Calculated properties

Compound	Space group	measured	Method	Result
In2SnGeP4	Fmm2	-	DFT (r2SCAN)	single-crystal elastic constant C44 44.4 GPa; single-crystal elastic constant C55 31.2 GPa; single-crystal elastic constant C66 29.9 GPa
PdAgAu intermetallic	C2	-	DFT (r2SCAN)	formation energy -0.12 eV atom⁻¹
double perovskite Ba2LuNbO6	-	-	DFT (r2SCAN)	5p orbital population per Ba atom (occupied states) 5.9; normalized first moment of the occupied Ba 5p projected density of states about the VBM -10.73 eV; 5d orbital population per Lu atom (occupied states) 1.3; normalized first moment of the occupied Lu 5d projected density of states about the VBM -2.50 eV; 4f orbital population per Lu atom (occupied states) 14; normalized first moment of the occupied Lu 4f projected density of states about the VBM -1.35 eV
M-YNbO4	-	-	r2SCAN shifted to the HSE06 gap	long-wavelength refractive index 2.09; optical permittivity ε_opt 4.38; optical constant n at 589 nm 2.14; birefringence in the long-wavelength limit 0.108; refractive-index anisotropy at 589 nm 0.118; Vd 36
CuAu-ordered In0.5Ga0.5Sb	-	In0.5Ga0.5Sb (alloy, F-43m): band gap = 0.34 eV	r2SCAN + spin-orbit coupling	electronic band gap at the r2SCAN+SOC level 0.00 eV
FrEuI3	Cmcm	-	r2SCAN+rVV10	μ_0M_s 0.35 T
Ce3TiSb5	P63/mcm	ordered moment = 2.15 μB (for Ce, 1.5 K, neutron powder diffraction)	r2SCAN+rVV10	μ_Ce 0.96 μ_B; μ_Ti 0.07 μ_B
Eu2RhPdGa4	Amm2	-	DFT (r2SCAN)	μ_Rh -0.08 μ_B
rubidium palladium uranium sulfide Rb2Pd2US4	C2/m	-	DFT (r2SCAN)	ωp 0.77 eV; √⟨v_F²⟩ 1.77 ×10⁵ m/s; ρ0λ product 161 ×10⁻¹⁶ Ω m²; minimum unscreened plasma frequency 0.17 eV; maximum plasma frequency 1.16 eV; product of bulk resistivity and mean free path (ρ0λ) along the optimal axis 71.5 ×10⁻¹⁶ Ω m²
LiH2C5O4	P-1	-	DFT (r2SCAN)	single-crystal elastic constant C44 24.6 GPa; single-crystal elastic constant C55 16.3 GPa; single-crystal elastic constant C66 11.6 GPa; single-crystal elastic constant C14 -0.3 GPa; single-crystal elastic constant C15 -7.4 GPa; single-crystal elastic constant C16 0.0 GPa
cesium rubidium uranium oxide CsRbUO4	I4mm	-	DFT (r2SCAN)	formation energy -2.83 eV atom⁻¹
V6CrAl intermetallic	Pm-3	-	DFT (r2SCAN)	imaginary dielectric function ε2 (interband only) at 3 eV 21; imaginary dielectric function ε2 (interband only) at 5 eV 9.7
Fr2CaAt4	I4/mmm	-	hybrid DFT (HSE06)	calculated min. direct gap 3.78 eV; calculated fundamental gap including spin–orbit effects 2.83 eV; calculated minimum vertical band gap in the presence of SOC 2.83 eV
ordered Mg0.5Cd0.5O	R-3m	-	DFT (r2SCAN)	mean Mg Bader volume 4.7 Å^3; mean Cd Bader volume 13.3 Å^3; mean O Bader volume 13.3 Å^3
cesium lithium zirconium bromide Cs2LiZrBr6	R-3m	-	r2SCAN+rVV10	first-neighbor distance r(Zr–Br) 2.70 Å; first-neighbor distance r(Li–Br) 2.71 Å; first-neighbor distance r(Cs–Br) 3.83 Å
Si	Pbam	Si (diamond structure, Fd-3m): band gap = 1.1 eV (0 K)	DFT (r2SCAN)	calculated E_gap 1.14 eV